Computed values

With r2SCAN meta-GGA, we obtain for tetragonal Li3Ru2ZnP3 (P4/nmm, tetragonal) a calculated VBM–CBM gap of 0.0 eV. Calculations on Ba2ThHfO6 (C2/m) with HSE06 hybrid DFT yield a calculated VBM–CBM gap of 5.6 eV. Calculations on Cu2ZnB2S5 (P21) with HSE06 hybrid DFT yield a calculated VBM–CBM gap of 1.9 eV. Calculations on tetragonal Ba2CrWO6 (I4/mmm, tetragonal) with r²SCAN+U+rVV10 yield a calculated VBM–CBM gap of 0.6 eV. Calculations on DyTaO4 (C2/c) with HSE06 hybrid DFT (remark: 4f levels left out) yield a calculated VBM–CBM gap of 5.7 eV. Calculations on NaCu2NbS4 (Ama2) with GGA-PBE yield a calculated VBM–CBM gap of 1.7 eV. With r2SCAN meta-GGA, we obtain for tetragonal RbCuF4 (I4/mcm, tetragonal) a calculated VBM–CBM gap of 1.3 eV. With HSE06 hybrid DFT, we obtain for monoclinic NaSb2 (C2/m, monoclinic) a calculated VBM–CBM gap of 0.3 eV. Calculations on LaPd3Ga2 (P6/mmm) with r2SCAN meta-GGA yield a calculated VBM–CBM gap of 0.0 eV. Calculations on tetragonal BaAg2S2 (I4/mmm, tetragonal) with HSE06 hybrid DFT yield a calculated VBM–CBM gap of 1.9 eV. Calculations on Ce2PdIn8 (P4/mmm) with GGA-PBE yield a calculated VBM–CBM gap of 0.0 eV. Experiment gives it a band gap of 0 eV (a metal, no gap). With HSEsol, we obtain for Na2CuBe3As3 (Imm2) a calculated VBM–CBM gap of 1.1 eV. With GGA-PBE, we obtain for Sr2Pd2Al (Fdd2) a calculated VBM–CBM gap of 0.0 eV. Calculations on hexagonal Ba2SrF6 (P-62m, hexagonal) with HSE06 hybrid DFT yield a calculated VBM–CBM gap of 8.3 eV. With HSEsol, we obtain for alpha-BiB3O6 (C2) a calculated VBM–CBM gap of 5.3 eV. In the lab, BiB3O6 (C2) shows a band gap of 4.55 eV (single crystal). Calculations on monoclinic strontium carbonate (P21/m, monoclinic) with r2SCAN meta-GGA yield a calculated VBM–CBM gap of 5.2 eV. Calculations on hexagonal Sc2CS (P63/mmc, hexagonal) with HSE06 hybrid DFT yield a calculated VBM–CBM gap of 0.4 eV. Calculations on tetragonal Rb3Co4O8 (P-4, tetragonal) with r²SCAN+U yield a calculated VBM–CBM gap of 1.0 eV. Calculations on tetragonal Ba4MgSb2Te2 (P-4m2, tetragonal) with HSE06 hybrid DFT yield a calculated VBM–CBM gap of 0.4 eV. With GGA-PBE, we obtain for monoclinic Li3In (P21/m, monoclinic) a calculated VBM–CBM gap of 0.0 eV. With GW (G₀W₀@r²SCAN), we obtain for monoclinic CsAsS2 (Cc, monoclinic) (start: r²SCAN) a calculated VBM–CBM gap of 4.2 eV. Calculations on cubic KBaBi (F-43m, cubic) with HSE06 hybrid DFT yield a calculated VBM–CBM gap of 1.3 eV. With HSE06 hybrid DFT, we obtain for orthorhombic PbLuCuS3 (Cmcm, orthorhombic) a calculated VBM–CBM gap of 2.3 eV. With r²SCANh, we obtain for tetragonal lithium molybdate (I-4, tetragonal) a calculated VBM–CBM gap of 5.7 eV.